DFT results

Formula	Space group	Case	Functional	Remark	Result	expt.
MnP-type CrP(100) surface	Pnma, #62	d_slab = 10.6 Å	GGA-PBE	doubtful	density of states N(E) averaged over approximately E_F ± 0.2 eV 0.967 states/eV per atom	-
ordered Sn₀.₅Ge₀.₅	P3m1, #156	Sb atom occupying a Ge lattice site (next to 4 Ge), on 1 of 12 sublattice sites	GGA-PBE	-	density of states N(E) averaged over approximately E_F ± 0.4 eV 0.188 states/eV per atom	-
B₄N₂AsP(112̄0) surface	R3m, #160	d_slab = 7.4 Å	GGA-PBE	-	density of states N(E) averaged over approximately E_F ± 0.2 eV 0.052 states/eV per atom	-
MgTe	-	(001)-oriented film, about 12 Å thick, with selenium in place of the outermost tellurium	HSE06@PBE	-	ionization potential 5.27 eV	-
BiNaS₂(112̄0) surface	R3̄m, #166	d_slab = 8.1 Å	GGA-PBE	-	E_surf 0.35 J/m2	-
GaIn₂Li₄As	C2/m, #12	-	GGA-PBEsol	-	cell volume per atom 17.2 A^3/atom	-
CrWNb₂N₂(110) surface	P4mm, #99	d_slab = 8.7 Å	GGA-PBE	doubtful	E_vac − E_F 3.82 eV	-
GaS	P6₃mc, #186	2D form, number of layers: 2	PBE+D3(BJ)	-	ionization potential 5.94 eV	GaS (P63/mmc): ionisation energy 6.5 eV (ultraviolet photoemission in ultrahigh vacuum)
BiYO2Te	I4mm	neutral Y interstitial, 25-atom cell, from the pure elements	PET-OMat-S (machine-learned potential)	-	formation energy -0.65 eV	-
Nb₂ZrHfN₄	Pmm2, #25	-	PET-MAD-S 1.6 (machine-learned potential)	-	energy relative to the composition-weighted average of HfNbN₂ and ZrNbN₂ in their P6̄m2 forms -1.086 meV/atom	-
orthorhombic GeSe	-	2D form, number of layers: 2	HSE06@PBE	-	computed lowest direct band-gap energy E_dir 1.499 eV	GeSe (Pnma): smallest direct gap 1.52 eV (nanostructure, 4 layers, diffuse reflectance)
rocksalt TiC	Fm3̄m, #225	neutral C vacancy defect, Ti-rich limit, 32-atom supercell	GGA-PBE	-	formation energy -1.02 eV	-
InSbTe₃	R3m, #160	2D form, number of layers: 2	PBE+D3(BJ)	-	mean distance to the closest neighbouring atom 2.980 Å; vertical distance between the top and bottom atoms 16.92 Å; average layer-to-layer distance 9.817 Å	-
MoSSe	P3̄m1, #164	2D form, number of layers: 4	HSE06@PBE	-	conduction band minimum below the vacuum level 4.33 eV	-
NbSSe	Pm, #6	neutral interstitial H atom, 36-atom supercell, referenced to the pure elements	PBE+D3(BJ)	doubtful: it relaxed to a cell whose proportions differ from the given one's by over 8%	formation energy -0.60 eV	-
Cu₂LiF₅	Cmcm, #63	-	revPBE	-	density of states N(E) averaged over approximately E_F ± 0.4 eV 0.346 states/eV per atom; DOS spin polarization near E_F -80.99 %; maximum local spin moment 0.710 μ_B	-
AlBSb₂	P4̄m2, #115	Ge atom occupying a B lattice site, on 1 of 8 sublattice sites	GGA-PBEsol	-	lattice constant a 4.048 Å; unit-cell parameter c 5.881 Å; average distance from the dopant site to its 4 nearest neighbors 2.734 Å; relative variation of the volume per atom 3.240 %	-
GaIn₂Se₃	P1, #1	-	PET-MAD-S 1.6+D3(BJ) (machine-learned potential)	-	cell volume per atom 27.6 A^3/atom	-
Ni₄TaTi	F4̄3m, #216	neutral Ti vacancy defect, 24-atom host supercell	GGA-PBE	-	average displacement of first-nearest-neighbor atoms away from the defect site -0.051 Å; maximum change in position of a host atom 0.325 Å	-
LuY₂LaO₆	P3m1, #156	Sn atom occupying a Lu lattice site, on 1 of 4 sublattice sites	LDA	doubtful	net spin magnetic moment per cell 0.269 μ_B; maximum local spin moment 0.084 μ_B	-
InAgTe₂	I4̄2d, #122	-	r²SCAN	-	polycrystalline shear modulus in the Voigt-Reuss-Hill approximation 14.32 GPa; VRH Young's modulus 38.52 GPa; elastic stiffness constant C11 53.16 GPa; elastic stiffness constant C12 35.44 GPa; elastic stiffness constant C13 35.78 GPa; elastic stiffness constant C33 52.35 GPa	-
D022 ZrAl3	I4/mmm	(100) surface, 7.9 Å film	EAM (force field)	-	E_surf 1.03 J/m2	-
Fe₂LaBaO₆	Fm3̄m, #225	-	HSEsol	-	computed energy band gap 0.00 eV	-
ordered PbSe₀.₅Te₀.₅(110) surface	P4mm, #99	d_slab = 12.7 Å	r²SCAN	-	ionization potential 4.69 eV	-